Crystal  Symmetry  System  experiment  Theory  Remark  Result
HfZrCN  P3m1  Ta substituting for Hf (next to 6 C), 1 in 8  -  r²SCAN+SOC  doubtful: it includes the strain energy of another functional's geometry  substitution energy 0.34 eV
Ti5Te4  I4/m  -  -  HSE06  -  electronic DOS in a window of about ±0.4 eV centered on the Fermi energy 0.571 states/eV per atom
(100) Ti2Au3 surface  No. 129  d_slab = 8.4 Å  -  PBEsol  -  workfunction 4.19 eV
(001) calcium metagermanate perovskite surface  No. 62  d_slab = 7.9 Å  -  SCAN+rVV10  -  EA 4.41 eV
(110) CrMn2Co surface  No. 123  d_slab = 6.0 Å  -  optPBE-vdW  doubtful  magnetization M 1.15 μB/atom
(100) V3C surface  No. 59  d_slab = 8.3 Å  -  r2SCAN  -  magnetization M 0.22 μB/atom
LaNi2Al3  No. 191  strontium incorporated on the lanthanum sublattice (Sr(La)), 1 of 9 replaced  -  r²SCAN+SOC  -  substitution energy 1.28 eV
CuO2Br  -  (11-20) slab, ~9 Å thick, indexed on the ordered crystal's axes, outermost Cu replaced by Ni  -  r2SCAN  -  electronic DOS in a window of about ±0.2 eV centered on the Fermi energy 0.498 states/eV per atom; spin polarisation of the electronic states near the Fermi level -6.01 %; largest single-site spin moment (m_max) 1.251 μ_B
TaWV2S8  No. 156  -  -  rev-vdW-DF2  -  lattice constant a 3.207 Å; cell parameter along the c axis 24.20 Å
SnAu  No. 221  -  SnAu (P63/mmc): formation enthalpy -30.51 kJ/mol, or -0.1581 eV/atom (273 K, liquid-metal solution calorimetry)  PET-MAD-S 1.6 (machine-learned potential)  -  E_form 0.06 eV atom⁻¹
Ca2Zn6Si3  No. 157  neutral zinc vacancy (V(Zn)) (4-fold site), supercell of 33 atoms  -  LDA  -  electronic DOS in a window of about ±0.4 eV centered on the Fermi energy 0.284 states/eV per atom
(110) IrRh2Al3 surface  No. 123  d_slab = 8.4 Å  -  HSE06  doubtful: it includes the strain energy of another functional's geometry  surface energy σ 2.15 J/m^2
CaCu4Si3  No. 123  neutral copper vacancy (V(Cu)), 32 atoms per supercell, pure elements as reference  -  r2SCAN  -  formation energy 1.36 eV
nickel trialuminide (NiAl3)  No. 62  platinum incorporated on the nickel sublattice (Pt(Ni)), 1 of 8 replaced  -  r2SCAN  -  electronic DOS in a window of about ±0.4 eV centered on the Fermi energy 0.265 states/eV per atom
Fr2BeSe2  No. 72  copper incorporated on the beryllium sublattice (Cu(Be)), 1 of 6 replaced  -  SCAN+rVV10  -  cell spin magnetic moment 1 μ_B; largest single-site spin moment (m_max) 0.347 μ_B
MgIr2In  No. 225  neutral magnesium-on-indium antisite (Mg(In)), 32 atoms per supercell, pure elements as reference  -  LDA  doubtful: it includes the strain energy of another functional's geometry  formation energy 0.07 eV